Computed values

r2SCAN meta-GGA run on Sc₆Bi₂SbS₃ (No. 12), +1.6% uniaxial strain along [010], other dimensions held finished: density of states within about 0.4 eV of the Fermi energy = 0.481 states/eV per atom, energy difference ΔE with respect to the unstrained lattice = 2.356 meV per atom, uniaxial stress (+ tensile, − compressive) = 2.110 GPa
r2SCAN meta-GGA run on V₃Zn₆Al₂Ga (No. 12), at 2 GPa finished: density of states within about 0.4 eV of the Fermi energy = 0.326 states/eV per atom
rSCAN run on Y₂TiAl₉ (No. 164) finished: density of states within about 0.4 eV of the Fermi energy = 0.310 states/eV per atom
HSE06 hybrid DFT run on CaNiC (No. 131) finished: density of states within about 0.4 eV of the Fermi energy = 0.295 states/eV per atom
MS2 run on hcp Au finished: density of states within about 0.4 eV of the Fermi energy = 0.298 states/eV per atom
r²SCAN+rVV10 run on LaNi4Ge (Cmmm) finished: density of states within about 0.4 eV of the Fermi energy = 0.618 states/eV per atom
r²SCAN+SOC run on Sn7Ge3PbSi (P3m1), at 3 GPa finished: density of states within about 0.4 eV of the Fermi energy = 0.061 states/eV per atom
HSE06 hybrid DFT run on CdGe₂Sn₃Se₆ (No. 12) finished: density of states within about 0.4 eV of the Fermi energy = 0.076 states/eV per atom
LDA+U+SOC run on LaYIr₂Al (No. 5) finished: density of states within about 0.4 eV of the Fermi energy = 0.622 states/eV per atom
vdW-DF run on B2 ZrRu (Pm-3m) finished: density of states within about 0.4 eV of the Fermi energy = 0.414 states/eV per atom
GGA-PBEsol run on TaVSn (Imma) finished: density of states within about 0.4 eV of the Fermi energy = 0.842 states/eV per atom
rev-vdW-DF2 run on NbPtPd₄ (No. 10) finished: density of states within about 0.4 eV of the Fermi energy = 0.724 states/eV per atom
BEEF-vdW run on YAl₂ (No. 194) (remark: doubtful: the average over energy may be far from the value at the Fermi level itself, and can even change the other way) finished: density of states within about 0.4 eV of the Fermi energy = 0.572 states/eV per atom
DFT-LDA run on La₂W₄SiGe₃C₂ (No. 107), +1.6% uniaxial strain along [110] finished: density of states within about 0.4 eV of the Fermi energy = 0.477 states/eV per atom
PBEsol+SOC run on ZrTaIrSi₂ (No. 22) finished: density of states within about 0.4 eV of the Fermi energy = 0.830 states/eV per atom
DFT-LDA run on FeCu3Si6N6 (P-31m) finished: density of states within about 0.4 eV of the Fermi energy = 0.692 states/eV per atom
GGA-PBEsol run on Ti₃V₃Al₂C₄ (No. 164), on the lattice of Ti3Ta3Al2C4 finished: density of states within about 0.4 eV of the Fermi energy = 0.480 states/eV per atom
HISS run on BaPdSi₃ (No. 42) finished: density of states within about 0.4 eV of the Fermi energy = 0.283 states/eV per atom
SOGGA run on Ni₄MgIn₅Sn₂ (No. 111) finished: density of states within about 0.4 eV of the Fermi energy = 0.433 states/eV per atom, ΔE_mix vs. P4̄3m Ni₄Mg₃In₅ and P4̄3m Ni₄In₅Sn₃ = -4.449 meV per atom
GGA-PBEsol run on Sc₂Co₃PtAg₂ (No. 69) finished: density of states within about 0.4 eV of the Fermi energy = 0.864 states/eV per atom, spin polarization near the Fermi level = -78.07 %, shear modulus (VRH average) = 73.58 GPa, Young's modulus E in the Hill approximation = 190.8 GPa, highest Γ-point phonon frequency of the simulation cell = 284.9 cm⁻¹, maximum atom-resolved spin moment = 1.107 μB
GGA-PBEsol run on FeO (No. 36), on the lattice of MnO finished: density of states within about 0.4 eV of the Fermi energy = 1.264 states/eV per atom, highest Γ-point phonon frequency of the simulation cell = 426.9 cm⁻¹, maximum atom-resolved spin moment = 3.013 μB [expt.: FeO (Fm-3m): ordered moment 4.03 μB (for Fe, for the composition Fe₀.₉₉O, at 8 K, by neutron diffraction, on a powder)]
r²SCAN+D3(BJ) run on MgCu4P2 (P42/mnm) finished: density of states within about 0.4 eV of the Fermi energy = 0.144 states/eV per atom
optB86b-vdW run on Hf₂TiRu₃Fe₃Sn₃ (No. 44) finished: density of states within about 0.4 eV of the Fermi energy = 0.386 states/eV per atom
GGA-PBEsol run on Cu₂Ge₄SbAs₅ (No. 8) finished: density of states within about 0.4 eV of the Fermi energy = 0.191 states/eV per atom, shear modulus (VRH average) = 31.30 GPa, Young's modulus E in the Hill approximation = 81.42 GPa, highest Γ-point phonon frequency of the simulation cell = 261.4 cm⁻¹, ΔE_mix vs. Imm2 CuGe₂As₃ and Imm2 CuGe₂Sb₃ = 15.96 meV per atom, VRH Poisson's ratio = 0.301
HSE06 hybrid DFT run on VAu4 (Fmmm) finished: density of states within about 0.4 eV of the Fermi energy = 0.462 states/eV per atom
vdW-DF3-opt2 run on Pd₃Al (No. 127) finished: density of states within about 0.4 eV of the Fermi energy = 0.616 states/eV per atom
r2SCAN meta-GGA run on Ir₃SnPb₂ (No. 155) finished: density of states within about 0.4 eV of the Fermi energy = 0.473 states/eV per atom, highest Γ-point phonon frequency of the simulation cell = 183.6 cm⁻¹, ΔE_mix vs. P63/mmc IrSn and P63/mmc IrPb = 1.890 meV per atom
r2SCAN meta-GGA run on Sc₂NiIr (No. 65) finished: density of states within about 0.4 eV of the Fermi energy = 0.496 states/eV per atom, highest Γ-point phonon frequency of the simulation cell = 288.4 cm⁻¹
GGA-PBEsol run on Ti5MoN6 (P-3m1) finished: density of states within about 0.4 eV of the Fermi energy = 0.464 states/eV per atom, shear modulus (VRH average) = 186.4 GPa, Young's modulus E in the Hill approximation = 466.1 GPa, C11 = 547.8 GPa, C12 = 164.8 GPa, C13 = 216.2 GPa
GGA-PBEsol run on TiAuGa₂ (No. 123) finished: density of states within about 0.4 eV of the Fermi energy = 0.474 states/eV per atom, highest Γ-point phonon frequency of the simulation cell = 254.3 cm⁻¹
HSE12s run on VIr (No. 12) finished: density of states within about 0.4 eV of the Fermi energy = 0.788 states/eV per atom
r²SCAN+rVV10+SOC run on Ir2CuMg (Cmm2) finished: density of states within about 0.4 eV of the Fermi energy = 0.673 states/eV per atom